First-principles data

Compound	Space group	Case	measured	Theory	Remark	Result
TlAlO2	P63/mmc	-	TlAlO2 (R-3m): volume = 14.90 Å³/atom (diffraction)	DFT-LDA	-	volume 12.2 Å³ per atom
In$_6$AlN$_7$	#119	-	-	DFT (PBEsol)	-	elastic constant C44 85.20 GPa; Poisson's ratio (Hill average) 0.321; Vickers hardness (empirical estimate) 8.834 GPa; longitudinal speed of sound in a polycrystal 5.801 km/s; transverse speed of sound in a polycrystal 2.981 km/s; elastic Debye temperature 406.1 K
BaCu$_2$InS$_4$	#23	-	-	HSE06 hybrid DFT	-	theoretical band gap 0.00 eV
TiRh$_2$Al$_3$	#123	+0.75% equibiaxial strain in (001)	-	DFT (PBEsol)	-	density of states within about 0.2 eV of the Fermi level 0.404 states/eV per atom; energy relative to the unstrained cell 1.017 meV/atom; mean in-plane stress, positive in tension 1.710 GPa
YTiAu$_2$Ge$_2$	#156	in the unit cell of YScAu$_2$Ge$_2$	-	DFT (PBEsol)	-	theoretical band gap 0.00 eV
RbGeSbBr6	P312	-	-	optB88-vdW	doubtful: it relaxed to a cell whose proportions differ from the given one's by over 8%	elastic Debye temperature 109.0 K
ZnFeSb	P4/nmm	-	-	r2SCAN+rVV10	doubtful: a missing or small moment may come from starting with too little spin, or none	volume 16.1 Å³ per atom
Au$_3$AgCu$_2$	#123	-	-	DFT (PBEsol)	-	formation energy -0.06 eV per atom
Sn$_3$Si$_7$	#119	-	-	DFT (PBEsol)	-	volume 23.8 Å³ per atom
Au$_2$Te$_2$Se	#12	-	-	HSE06 hybrid DFT	-	density of states within about 0.2 eV of the Fermi level 0.408 states/eV per atom; shear modulus (Hill average) 25.20 GPa; Young's modulus (Hill average) 68.87 GPa; Poisson's ratio (Hill average) 0.367; longitudinal speed of sound in a polycrystal 3.409 km/s; transverse speed of sound in a polycrystal 1.564 km/s
TlGaAl$_3$As$_5$	#44	-	-	SevenNet-0 (machine-learned potential)	without LO-TO splitting	highest zone-center phonon 333 cm⁻¹
Hg5S4Te	R3m	-	-	DFT (PBEsol)	-	formation energy -0.16 eV per atom
TiSi4C5	I-4	+2.4% biaxial strain in the (001) plane	-	revTPSS	-	energy relative to the unstrained cell 11.27 meV/atom; mean in-plane stress, positive in tension 6.934 GPa
B$_2$PAs	#115	at 8 GPa	-	r2SCAN meta-GGA	-	change in volume -4.569 %
TiWPtCu	#47	-	-	WC	-	volume 14.3 Å³ per atom
YHf$_2$N$_3$	#164	-	-	AM05+SOC	-	density of states within about 0.2 eV of the Fermi level 0.246 states/eV per atom